InGaTeSe (P2/m), +0.8% uniaxial strain along [001] | PET-MAD-S 1.6 (machine-learned potential) | average volume per atom 26 Å³ per atom
PtPdNi2Ge4 (Pm), +1.2% biaxial strain in the (001) plane | DFT (PBEsol) | average volume per atom 15 Å³ per atom
Li2SnO2 (P-3m1) | CHGNet 0.3.0 (machine-learned potential) | average volume per atom 12 Å³ per atom
MgZn3O4 (P3m1), -3.6% biaxial strain in the (0001) plane | rigid-ion Morse (force field) | average volume per atom 11 Å³ per atom
AuScSTe (R3m) | PET-OMAD-S (machine-learned potential) | average volume per atom 26 Å³ per atom
PbO (P4/nmm) | DFT-LDA | average volume per atom 19 Å³ per atom [measured: volume 19.83 Å³/atom (295 K, diffraction)]
AgAlO2 (P63/mmc), +0.5% biaxial strain in the (0001) plane | CHGNet 0.3.0 (machine-learned potential) | average volume per atom 12 Å³ per atom [measured: unstrained AgAlO2 (P63/mmc): volume 11.09 Å³/atom (diffraction)]
InSb (Pmmn), -0.5% biaxial strain in the (100) plane | DFT (PBE) | average volume per atom 29 Å³ per atom [measured: unstrained InSb (F-43m): volume 34.12 Å³/atom (diffraction)]